Experiment gives O3Ti2 (R-3c) a volume of 10.53 Å³/atom (diffraction). revPBE+D3 predicts that corundum-type O3Ti2 [R-3c] has a volume of 10.2 Å³ per atom.
Experimentally, Cs2AgInCl6 (Fm-3m) has a volume of 28.68 Å³/atom (213 K, diffraction). rVV10 gives Cs2AgInCl6 double perovskite [Fm-3m] a volume of 29.3 Å³ per atom.
r²SCAN predicts that Rh2SnTi [I4/mmm] has a formation energy of -0.78 eV per atom.
When GaP (F-43m) is measured, the band gap is 2.24 eV (sphalerite, 298 K). vdW-DF-cx predicts that zinc-blende GaP [F-43m] has a calculated band gap of 1.53 eV.
Measurements on InO4V (Cmcm) find a volume of 13.53 Å³/atom (diffraction). r²SCAN predicts that InO4V [Cmcm] has a volume of 13.6 Å³ per atom.
When B3BiO6 (C2) is measured, the bulk modulus is 38 GPa (high-pressure powder XRD). HSEsol gives BIBO (B3BiO6) a bulk modulus of 51 GPa.
HSE06+D3 predicts that TiAu2 [I4/mmm] has a formation energy of -0.48 eV per atom.
In experiments on Tl (P63/mmc), the C33 is 52.8 GPa (hexagonal, single crystal, 298 K, adiabatic), the C44 is 7.2 GPa (α-Tl, hcp) and the C66 is 2.7 GPa (hcp, 300 K). r²SCANh gives hcp Tl an elastic constant C33 of 60.9 GPa, an elastic constant C44 of 9.1 GPa and an elastic constant C66 of 5.9 GPa.
SCAN predicts that MnPd [Pm-3m] has a formation energy of -0.53 eV per atom.
Experiment gives CaO5Si2 (C2/c) a bulk modulus of 178.2 GPa (titanite A2/a, isothermal, A2/a phase stable above about 0.2 GPa, K' fixed at 4, high-pressure X-ray diffraction). rVV10, Reuss's bound, as under hydrostatic pressure predicts that titanite-type CaO5Si2 [C2/c] has a bulk modulus of 158 GPa.
Experiment gives CrF2 (P21/c) a = 3.505 Å (diffraction cell quoted from ICSD 31827, on the paper's own axes). r²SCANh predicts that CrF2 [P2_1/c] has a lattice constant a of 3.566 Å, a lattice constant b of 4.668 Å, a lattice constant c of 5.512 Å and a cell angle β of 122.07 degrees.
Experimentally, I2Mn (P-3m1) has a band gap of 4.4 eV (film, 1 layer, scanning tunnelling microscopy and spectroscopy). G0W0 from r²SCAN with spin-orbit coupling predicts that CdI2-type I2Mn (r2SCAN+U+rVV10 relaxed structure) has a calculated band gap of 3.73 eV.
r²SCAN+D3 predicts that GeLi2Zn [F-43m] has a calculated band gap of 0.32 eV.
PBEsol, harmonic, on the crystal relaxed again in that gives Cr2O3 [R-3c] (remark: without LO-TO splitting) a highest zone-center phonon frequency of 643 cm⁻¹.
As measured, NbSe3 (P21/m) has a volume of 21.24 Å³/atom (diffraction). BLYP gives NbSe3 [P2_1/m] (remark: it relaxed far from the starting structure) a volume of 43.7 Å³ per atom.
r²SCAN+D4 predicts that NaO4V2 [C2/c] has a spin moment of V of 1.15 μB.
When KBO2 (R-3c) is measured, a = 12.77, c = 7.35 Å. HSEsol predicts that KBO2 [R-3c] has a lattice constant a of 12.658 Å and a lattice constant c of 7.241 Å.
In the lab, Rb2TeI6 (P4/mnc) shows an optical gap of 1.46 eV (300 K, diffuse reflectance). G0W0 from HSE06 predicts that Rb2TeI6 [Fm-3m] (on the r2SCAN+rVV10 structure) has a calculated band gap of 2.26 eV.
HSE06, corrected for spin-orbit coupling predicts that B19 TiPt [Pmma] has a formation energy of -1.03 eV per atom.
In the lab, CdCs2Se8Sn3 (P212121) shows a volume of 33.44 Å³/atom (293 K, diffraction). GGA-PBEsol gives CdCs2Se8Sn3 [P2_12_12_1] a volume of 33.0 Å³ per atom.
Experiment gives LaS (Fm-3m) a bulk modulus of 83 GPa (fcc). r²SCANh predicts that rock-salt LaS has a bulk modulus of 87 GPa.
r²SCAN predicts that Ba3GeS5 [Pnma] has a formation energy of -1.85 eV per atom.
In experiments on CuInS2 (I-42d), the band gap is 1.53 eV (bulk). r²SCANh predicts that chalcopyrite CuInS2 (single point on the r2SCAN geometry) has a calculated least direct gap of 1.02 eV.
As measured, SrCl2 (Fm-3m) has a C44 of 9.72 GPa (195 K, ultrasonic pulse echo). PBE0 predicts that fluorite-type SrCl2 [Fm-3m] has an elastic constant C33 of 70.9 GPa, an elastic constant C44 of 9.4 GPa and an elastic constant C66 of 9.4 GPa.